Calculated properties

crystal; symmetry; observed; theory; remark; calculated band gap [eV]
tetragonal spinel CuCr2O4; -; -; HSE06; -; 2.12
SrCr5S8; Cm; -; HSE06; -; 0.11
SnGe7; P-43m; SnGe7 (alloy, Fd-3m): band gap 0.46 eV (film, 295 K, photoluminescence peak); HSE06; -; 0.13
orthorhombic RbDy2Ag3Te5; Cmcm; -; HSE06; 4f levels left out; 1.56